Simulation summary

Task: estimate the GGA-PBEsol result for HfTa3C4 [P4/mmm] (on the lattice of HfZr3C4).
Answer: average nearest-neighbour interatomic distance 2.300 Å and avg. NN distance at the Ta site (6 neighbors) 2.322 Å

Q: What does GGA-PBEsol give for L10 NiCu (remark: doubtful)?
A: The density of states N(E) averaged over approximately EF ± 0.2 eV is 1.165 states/eV per atom.

Task: estimate the DFT-LDA result for orthorhombic N2 Ta1 W1 [Imm2].
Answer: density of states N(E) averaged over approximately EF ± 0.2 eV 0.336 states/eV per atom and mean Fermi velocity ⟨vF⟩ 5.629 10⁵ m/s

Task: estimate the DFT-LDA result for ilmenite-type potassium metaantimonate.
Answer: theoretical energy band gap 2.7 eV

Q: What does r²SCAN give for B2 RuAl [Pm-3m] (-3% biaxial strain in the (001) plane)?
A: The theoretical energy band gap is 0.0 eV.
In the lab, unstrained RuAl (Pm-3m) shows a band gap of 0 eV (metallic, no gap).

Q: What does PET-OMAD-S (machine-learned potential) give for cubic O1 S1 Ti1 [P2₁3]?
A: The longitudinal wave velocity of the polycrystalline aggregate is 7.391 km s⁻¹, the polycrystalline transverse sound velocity is 3.671 km s⁻¹ and the Debye temperature from elastic constants is 523.1 K.

Q: What does GGA-PBEsol give for TiMo3 [P4/mmm]?
A: The volumetric mass density is 9.134 g/cm³, the average nearest-neighbour interatomic distance is 2.701 Å, the a is 3.121 Å, the c is 6.267 Å and the avg. NN distance at the Mo site (8 neighbors) is 2.702 Å.

Q: What does GGA-PBEsol give for tetragonal lanthanum nickel borocarbide [I4/mmm]?
A: The e-ph resistivity at 300 K (I ∥ ab) is 12.75 μΩ cm, the c-axis ρe-ph at 300 K is 21.66 μΩ cm, the e-ph coupling constant is 0.290 and the electronic mean free path at T = 300 K is 8.797 nm.